Simulation summary

| compound | space group | system | functional | volume [Å^3/atom] | experimental value |
|---|---|---|---|---|---|
| polar orthorhombic ZrO2 | - | (010) biaxial strain, ε = -3% | hybrid DFT (HSE06) | 10.9 | unstrained ZrO2 (Pca21): volume = 11.28 Å³/atom (diffraction) |
| tetragonal GaAl4N2As3 | #119 | - | MS-PBEl | 17.1 | - |
| tetragonal Cs2TaOI5 | #107 | - | DFT (LDA) | 37.0 | - |
| monoclinic MnIrO4 | #10 | (100) biaxial strain, ε = +2% | rVV10 | 11.7 | - |
| tetragonal SnS | #129 | relaxed from P4/nmm | rev-vdW-DF2 | 25.4 | SnS (Pnma): volume = 24.54 Å³/atom (diffraction) |
| orthorhombic Sn5Si4C | #44 | - | DFT-PBEsol | 23.7 | - |
| rhombohedral WTi2Mo2C5 | #160 | (0001) biaxial strain, ε = -3.6% | DFT-PBEsol | 9.7 | - |
| trigonal CoTeBr | #156 | - | r2SCAN+rVV10 | 23.5 | - |
| rhombohedral Zn4Hg3Se3Te4 | #160 | (0001) biaxial strain, ε = +2% | Stillinger-Weber (force field) | 28.3 | - |
| Cd4STe3 | P-43m | - | r2SCAN+D3(BJ) | 31.8 | - |
| Sc2Ir3Pb2 | R3m | - | DFT-PBEsol | 18.9 | - |
| trigonal Al3P2As | #156 | P = 1 GPa | DFT-PBEsol | 21.0 | - |
| MnNi5 | Cmmm | - | MEAM (force field) | 11.2 | - |
| tetragonal Ta5RuGe2 | #115 | - | DFT (r2SCAN) | 16.3 | - |
| Zn2SSe | Cm | Cm order with 61% unlike pairs | DFT (LDA) | 20.2 | - |
| tetragonal TaTi5Fe2 | #115 | - | hybrid DFT (HSE06) | 14.9 | - |